BiCdP [I212121, #24] by PET-OMAD-S (machine-learned potential) (remark: without LO-TO splitting) -> highest-frequency Γ mode without LO–TO splitting 309 cm^-1
In3Ni2 [P-3m1, #164] by PET-OMAD-S (machine-learned potential) -> V/N 17.4 Å^3/atom [lab value: volume = 17.65 Å³/atom (diffraction)]
MnSeTe [P3m1, #156] by PBEsol+SOC -> net spin moment 1.02 μ_B/atom
Ga5N4P [Imm2, #44] by PET-OMat-S (machine-learned potential) -> V/N 13.3 Å^3/atom
WMo2Se6 [Cm, #8], at 1.5 GPa by r²SCAN+D3(BJ) -> lowest zone-centre optic mode frequency (negative when imaginary) 118.1 cm^-1
Bi2Pb3Te6 [R-3m, #166] by r²SCAN+rVV10 -> enthalpy of formation -0.39 eV per atom
MnSiO3 [R-3, #148] by PBEsol+SOC -> maximum local spin moment 4.354 μB, largest absolute orbital contribution to an atom's magnetic moment 0.001 μB
RhAuO2 [P63/mmc, #194] by HSE12s -> bulk modulus K 202 GPa